Computed values

According to r2SCAN, Ge5Se7Sn2 (R-3m, no. 166) (+1.5% biaxial strain in the (0001) plane) has a volume per atom of 24 Å³/atom.

According to TASK, AlBiCl6 (R-3, no. 148) (remark: doubtful) has a hole effective mass m_h* harmonically averaged over directions of 1.602 m0.

According to HSE06, In6GaN7 (R3) has a theoretical bandgap of 0.8 eV.

At the HSE12s+SOC level, TaV7 (I4/mmm) shows a near-Fermi-level density of states (DOS, window half-width ≈ 0.2 eV) of 1.365 states/eV per atom.

At the r2SCAN level, IrNTi3 (Pm-3m, no. 221) shows a lowest optical phonon frequency at Γ (imaginary shown as negative) of 82.15 cm-1.

Experiment gives C14H10N4 (P-1) a = 6.359, b = 6.931, c = 7.068 Å (296 K, on the paper's own axes). At the r²SCAN+D3(BJ) level, C14H10N4 (P-1, no. 2) shows a cell parameter a of 6.291 Å, a b lattice parameter of 6.690 Å, a unit-cell edge length c of 7.016 Å, a mass density of 1.481 g/cm3 and an average nearest-neighbor distance ⟨d_NN⟩ of 1.163 Å.

According to PET-OMat-S (machine-learned potential), La2Mn17 (R-3m) has a Voigt–Reuss–Hill shear modulus of 61.06 GPa, a Hill-averaged Young's modulus of 154.2 GPa, a C11 of 199.3 GPa, a C12 of 70.93 GPa, a C13 of 67.14 GPa and a C33 of 168.5 GPa.

At the MACE-MPA-0 (machine-learned potential) level, As4Ta3 (I4/mmm, no. 139) shows a Voigt–Reuss–Hill shear modulus of 104.0 GPa, a Hill-averaged Young's modulus of 257.4 GPa, a C11 of 312.6 GPa, a C12 of 161.4 GPa, a C13 of 86.29 GPa and a C33 of 222.8 GPa.

According to GW (G0W0@HSE06), CsNbO4Rb2 (I-42m, no. 121) (+3% shear strain between [001] and [100]) has a theoretical bandgap of 5.6 eV.

At the r2SCAN level, FeHf3Rh2 (P4/mmm, no. 123) (-1.2% biaxial strain in the (001) plane) shows a near-Fermi-level density of states (DOS, window half-width ≈ 0.2 eV) of 0.671 states/eV per atom, a spin polarisation of the electronic states near the Fermi level of 22.11 %, a largest on-site spin moment of 1.576 μ_B and an average in-plane stress (σ_xx + σ_yy)/2 (tensile > 0) of -3.114 GPa.

According to PET-OMat-S (machine-learned potential), Fe2Ga2Ir2TiZr (P-4m2, no. 115) (remark: without LO-TO splitting) has a highest-frequency Γ mode without LO–TO splitting of 305 cm-1.

According to MEAM (force field), Pt3Ti2 (Cmcm, no. 63) (+1.6% uniaxial strain along [001]) has a volume per atom of 16 Å³/atom.

At the r2SCAN level, NaGeP (R3m) shows a volume per atom of 22 Å³/atom.

At the WC level, Ga2Ni2ScSr (P-3m1, no. 164) shows a theoretical bandgap of 0.0 eV.

At the MACE-MPA-0 (machine-learned potential) level, CoPdTi2 (Pm, no. 6) (remark: doubtful) shows a ΔH_f of -0.4 eV/atom.

According to MS-PBEl, MoNb2O8 (Cmm2, no. 35) (at 5 GPa) has a hole effective mass m_h* harmonically averaged over directions of 2.269 m0.

At the LDA level, INiO6Rb (P312, no. 149) shows a theoretical bandgap of 1.2 eV.

According to SevenNet-0+D3(BJ) (machine-learned potential), HfNaO5P (C2/c, no. 15) has a volume per atom of 13 Å³/atom.

At the PET-OMat-S (machine-learned potential) level, Al2CoCuRu2Ti2 (P-4m2, no. 115) (remark: without LO-TO splitting) shows a highest-frequency Γ mode without LO–TO splitting of 370 cm-1.

According to DD-r²SCANH, C14H12N2Se4 (P-1) (at 2 GPa) has a theoretical minimum vertical band gap of 1.459 eV.

At the PBEsol level, CoMoNb (I4mm, no. 107) shows a near-Fermi-level density of states (DOS, window half-width ≈ 0.2 eV) of 1.024 states/eV per atom and a Fermi velocity averaged over the Fermi surface of 3.646 10⁵ m/s.

According to PBEsol, Al2O7Ti2 (C2/c, no. 15) (at 12 GPa) has a m_e* of 1.82 m0.

According to r²SCAN+rVV10, W3MoO12 (Pmmm) (-1.6% biaxial strain in the (010) plane) (remark: doubtful) has a hole effective mass m_h* harmonically averaged over directions of 1.668 m0.

According to EAM (force field), Co2Ni3Pt2 (R3m, no. 160) (remark: without LO-TO splitting) has a highest-frequency Γ mode without LO–TO splitting of 301 cm-1.